Calculated properties

* Zr3In (space group Pm-3n): TPSS cell volume per atom 22 A^3/atom [experiment: Zr3In (Pm-3m): volume = 22.18 Å³/atom (diffraction)]
* NaSnAlF6 (space group P1, triclinic): SG4 mean clamped-ion dielectric constant 2.419, directionally averaged long-wavelength refractive index 1.555
* corundum-type manganese(III) oxide (space group R-3c, rhombohedral): LAK density of states within about 0.2 eV of the Fermi energy 0.343 states/eV per atom, spin polarization near the Fermi level 100 %, largest on-site spin moment 3.883 μB [experiment: Mn2O3 (Pbca): ordered moment = 3.3 μB (for Mn, 2 K, neutron powder diffraction)]
* Pt5Au (space group P4/mmm, tetragonal): HSE06 hybrid DFT cell volume per atom 16 A^3/atom
* Ca4Pd4ZnAg (space group C2/m, monoclinic): HSE06 hybrid DFT cell volume per atom 22 A^3/atom
* RbCa2O6At (space group R-3, rhombohedral): r²SCAN+D3(BJ)-ATM lowest zone-centre optic mode frequency (negative when imaginary) 64.99 cm-1, mean clamped-ion dielectric constant 3.307, directionally averaged long-wavelength refractive index 1.819
* SrPtZn (space group P4/nmm, tetragonal): r2SCAN meta-GGA cell volume per atom 23 A^3/atom
* BaCrO3 (space group Pm-3m, cubic), on the lattice of BaMoO3: DFT (PBEsol) net magnetization 0.4 μB/atom
* 2H-tungsten diselenide (space group P6_3/mmc, hexagonal), +2.4% shear strain between [11-20] and [1-100]: PET-OMAD-S+D3(BJ) (machine-learned potential) energy difference ΔE with respect to the unstrained lattice 2.692 meV atom⁻¹, shear stress component 1.909 GPa
* MgFeNi2C (space group P4/mmm, tetragonal), -0.5% uniaxial strain along [100]: DFT-LDA net magnetization 0.0 μB/atom
* PtGaAgZn (space group P4mm, tetragonal): WC (remark: doubtful) ⟨vF⟩ 8.860 10⁵ m/s
* MnCoTe (space group F-43m), +3% uniaxial strain along [111]: DFT-LDA calculated band gap 0.0 eV
* ordered Ge0.75Si0.25 (space group Pmma, orthorhombic), -1.5% biaxial strain in the (010) plane: DFT (PBEsol) energy difference ΔE with respect to the unstrained lattice 5.674 meV atom⁻¹, half-trace of the in-plane stress tensor (compression negative) -2.664 GPa
* TaVC (space group Cm, monoclinic): DFT (PBEsol) bulk modulus K 269 GPa
* Sr2Ca4TeSe5 (space group C2, monoclinic), +2.25% shear strain between [100] and [010]: HSE06 hybrid DFT (remark: without LO-TO splitting) highest phonon wavenumber at q = 0 (without LO–TO splitting) 227 cm-1
* CoNiGe2Si2 (space group R-3m): PET-OMat-S (machine-learned potential) bulk modulus K 140 GPa
* B1 zirconium nitride, -1.5% biaxial strain in the (111) plane: TM cell volume per atom 12 A^3/atom [experiment: unstrained ZrN (Fm-3m): volume = 11.99 Å³/atom (diffraction)]
* Mg6La4CdAg (space group Fmm2, orthorhombic): DFT (PBEsol) lowest zone-centre optic mode frequency (negative when imaginary) 33.90 cm-1
* YRu2Ga3 (space group P6/mmm, hexagonal): r2SCAN meta-GGA volumetric mass density 8.164 g/cc, avg. NN distance rNN 2.651 Å, a-axis length 5.365 Å, lattice parameter c 4.082 Å, average nearest-neighbor distance at the 18-coordinate Y site 3.279 Å
* thallium hexafluoroarsenate (TlAsF6) (space group R-3, rhombohedral), +3% biaxial strain in the (11-20) plane: r2SCAN meta-GGA (remark: doubtful: two programs disagree under PBEsol) lowest zone-centre optic mode frequency (negative when imaginary) 35.98 cm-1
* 2H-tin disulfide (space group P-3m1, trigonal), -1.5% biaxial strain in the (0001) plane: rev-vdW-DF2 calculated band gap 1.3 eV [experiment: SnS2 (P-3m1): band gap = 2.1 eV (n-type)]
* PbAg2S2 (space group P-3m1, trigonal): DFT-LDA (remark: doubtful: it includes the strain energy of another functional's geometry) ΔEf -0.3 eV per atom
* ZrPdAg (space group I4mm): r²SCAN+SOC ΔEf -0.5 eV per atom
* CaZnSi (space group I4_1md, tetragonal): DFT (PBEsol) elastic stiffness coefficient c33 151.8 GPa, elastic stiffness coefficient c44 40.40 GPa, Drude plasma energy ħω_p averaged over directions 3.604 eV, intraband plasma frequency ωp (E ∥ ab) 4.162 eV, c-axis Drude plasma frequency 2.078 eV, ρ × λ (directional average) 18.49 10⁻¹⁶ Ω m²